DFT results

Within PBEsol, the (010) surface plane of VZrHfN3 [Imm2] (film 8.9 angstroms in thickness) is found to have a density of states within about 0.2 eV of the Fermi level of 0.556 states/eV per atom and a largest spin moment on one atom of 0.360 μB.

Within PBEsol, a neutral La-on-Rh antisite in La5Rh2Ge [Fmmm] (32-atom cell, from the pure elements) is found to have a formation energy of 2.6 eV.

GaLiSi2O6 [C2/c] was studied in HSE06, where its lattice constant a equals 9.592 Å, its lattice constant b equals 8.630 Å and its lattice constant c equals 5.276 Å. In experiments on GaLiSi2O6 (C2/c), a = 9.593, b = 8.584, c = 5.284 Å (powder, 295 K, X-ray diffraction, on the paper's own axes).

Au substituting for vanadium in zircon VLuO4 (site fraction 1/8) was studied in HSE06, where its lattice constant a equals 7.026 Å, its lattice constant c equals 6.309 Å, its mean distance from the doped site to its 4 nearest neighbours equals 1.890 Å and its change in volume per atom equals 1.298 %.

Within MACE-MPA-0 (machine-learned potential), RuWV4 [Cmmm] is found to have a volume of 14 Å³/atom.

Within r²SCAN, a neutral vacant Sc site in Zn2HfSc [P4/mmm] (supercell of 32 atoms) is found to have a density of states within about 0.4 eV of the Fermi level of 0.715 states/eV per atom.

A neutral Sb vacancy (next to 2 Pd) in Ca2Pd3Sb4 [I4/mmm] (36-atom cell) was studied in r²SCAN, where its density of states within about 0.4 eV of the Fermi level equals 0.397 states/eV per atom.

A neutral vacant Si site in CuBaSi [P213] (supercell of 24 atoms) was studied in PBEsol, where its density of states within about 0.4 eV of the Fermi level equals 0.518 states/eV per atom.